We ran VASP (PBE, k-mesh) on the negatively charged NV center with C at three side sites in 3C-SiC at a strain of (−2%, −2%, +1%) and found that its zero-phonon line (ZPL) is 0.8610 eV and its HR factor S is 0.601.
When Ir2Re (No. 139) is calculated with PBE, the D_calc is 21.62 g/cm^3, the E_compound − E_competing phases is -12 meV/atom, the E_coh is 7.67 eV/atom and the density of states at the Fermi level is 0.79 per eV per atom.
Experiment gives BaBr2O6 (C2/c) a volume of 17.99 Å³/atom (diffraction). We ran r2SCAN on BaBr2O6 (No. 15) and found that its mean atomic volume is 18.2 Å³/atom.
We ran r2SCAN on Ag2Br4Cd (No. 74) and found that its D_calc is 5.36 g/cm^3, its E_compound − E_competing phases is 13 meV/atom and its E_coh is 2.44 eV/atom.
We ran r2SCAN on CaPb2UO6 (P21/c) and found that its ΔE_f is -2.52 eV/atom.
When InPoTh (No. 139) is calculated with r2SCAN, the ΔE_f is -0.78 eV/atom.
We ran r²SCAN+rVV10 on the (010) facet of BiCdIO2 (No. 38) (against: water) and found that its ionisation potential (IP) with the slab's exchange-correlation functional is 5.61 eV and its EA (slab functional) is 3.40 eV.
When Pd4RbSr (No. 216) is calculated with LDA, the magnetization M is 0.00 μ_B/atom.
When AlGa2Zr (No. 139) is calculated with r2SCAN, the mean atomic volume is 17.0 Å³/atom.
When sulvanite-type Cu3TaTe4 is calculated with HSE06, the calculated E_g (direct) is 2.26 eV.
We ran r2SCAN on ordered K0.5Na1.5BaO2 (No. 67) and found that its magnetization M is 0.00 μ_B/atom.
We ran PBE on the (130) surface of Lu4YON4 (I4/m) and found that its surface energy per unit area is 1.13 J/m².
We ran r2SCAN on ordered Ge0.75Si0.25O2 (No. 14) and found that its mean atomic volume is 8.9 Å³/atom.
We ran VASP (PBE+U) on Al4Ga26In6N36:Ba and found that its trap energy E_T − E_V is 1.038 eV, its nonradiative hole capture barrier is 0.188 eV, its log₁₀ of the hole capture coefficient C_p is -7.76 cm³/s and its radiative capture coefficient for electrons is 0.0435 10⁻¹³ cm³/s.
When LuCuO2 (R-3m) is calculated with r2SCAN, the mean atomic volume is 14.6 Å³/atom.
We ran r2SCAN on CaPt2Y (No. 225) and found that its D_calc is 10.36 g/cm^3, its E_coh is 5.52 eV/atom and its density of states at the Fermi level is 0.42 per eV per atom.
We ran r2SCAN on GdIr2P (No. 180) and found that its ΔE_f is -1.03 eV/atom.
When Ba2O5Sb2 (No. 14) is calculated with HSE06, the calculated E_g (direct) is 2.62 eV.
When Bi2ClO4Y (No. 123) is calculated with r²SCAN+rVV10, the magnetization M is 0.00 μ_B/atom.
When H at an interstitial site (H_i) in AcCuS2 (No. 14) is calculated with r²SCAN, against HSE06's band edges, the donor transition level below the conduction band minimum is 1.34 eV, the H_i acceptor level above the VBM is 0.90 eV and the min(E_T − E_V, E_C − E_T) for the deepest defect level is 0.90 eV.
When O6RbTa2Tl (No. 74) is calculated with HSE06, the calculated band gap E_g is 2.20 eV.
We ran r2SCAN on Ta3S2 (P21) and found that its D_calc is 10.58 g/cm^3, its E_compound − E_competing phases is 34 meV/atom and its E_coh is 6.80 eV/atom.
We ran HSE06 on Li4MgTe3 (No. 73) and found that its calculated E_g (direct) is 3.37 eV.
We ran r2SCAN on the (010) surface of CaGa4 (C2/m) (another cut) and found that its surface energy per unit area is 0.97 J/m².